1. MgTe (F-43m), +2.4% uniaxial strain along [001]: mTASK theoretical smallest valence-to-conduction band gap at the same k-point 5.258 eV; vs lab value: unstrained MgTe (F-43m): band gap 3.6 eV
2. Al$_5$C$_3$N (P6$_3$mc, hexagonal), +3% biaxial strain in (10$\bar{1}$0), no Poisson relaxation: MVS theoretical smallest valence-to-conduction band gap at the same k-point 2.067 eV
3. rutile stannic oxide, +3.6% axial strain along [001] at fixed cross-section: HSE06 theoretical smallest valence-to-conduction band gap at the same k-point 2.262 eV; vs lab value: SnO2 (P42/mnm): band gap 3.7 eV (n-type)
4. orthorhombic WSnO$_4$, +2.25% biaxial strain in (100), no Poisson relaxation: HSE06 (remark: doubtful: two programs disagree under PBEsol) theoretical smallest valence-to-conduction band gap at the same k-point 2.671 eV; vs lab value: unstrained WSnO4 (β, cubic, P213): band gap 2.6 eV
5. Al$_2$Ge$_4$O$_{11}$ (P$\bar{1}$, triclinic), keeping the Al$_2$Si$_4$O$_{11}$ lattice: SCAN+rVV10 theoretical smallest valence-to-conduction band gap at the same k-point 2.294 eV
6. Sr3SSe2 (P-3m1): GW (G0W0@HSE06) theoretical smallest valence-to-conduction band gap at the same k-point 4.680 eV
7. SrAsH (P21/m): GW (G0W0@r2SCAN) theoretical smallest valence-to-conduction band gap at the same k-point 1.888 eV
8. CsAgSeF$_6$ (P312, trigonal), keeping the CsKSeF$_6$ lattice: r2SCAN0 theoretical smallest valence-to-conduction band gap at the same k-point 6.479 eV
9. Zn$_2$Pb$_2$SnS$_5$ (R3m, rhombohedral): HSE06 theoretical smallest valence-to-conduction band gap at the same k-point 0.910 eV
10. GaAlB$_2$N$_4$ (Pm, monoclinic): M05 theoretical smallest valence-to-conduction band gap at the same k-point 6.557 eV
11. BaMg2As2 (Fddd): mBJ theoretical smallest valence-to-conduction band gap at the same k-point 1.522 eV
12. MgCdS2 (R-3m): DD-PBE0 theoretical smallest valence-to-conduction band gap at the same k-point 2.715 eV
13. SrB$_2$HfO$_6$ (R$\bar{3}$c, rhombohedral): DD-PBE0 theoretical smallest valence-to-conduction band gap at the same k-point 8.606 eV
14. Cd$_2$ZnS$_2$Te (I$\bar{4}$m2, tetragonal): LDA theoretical smallest valence-to-conduction band gap at the same k-point 0.597 eV
15. MgGa2O4 (R3m): SCAN+rVV10 theoretical smallest valence-to-conduction band gap at the same k-point 3.211 eV
16. Fr2AsCl5 (I4mm): HSE06 theoretical smallest valence-to-conduction band gap at the same k-point 4.349 eV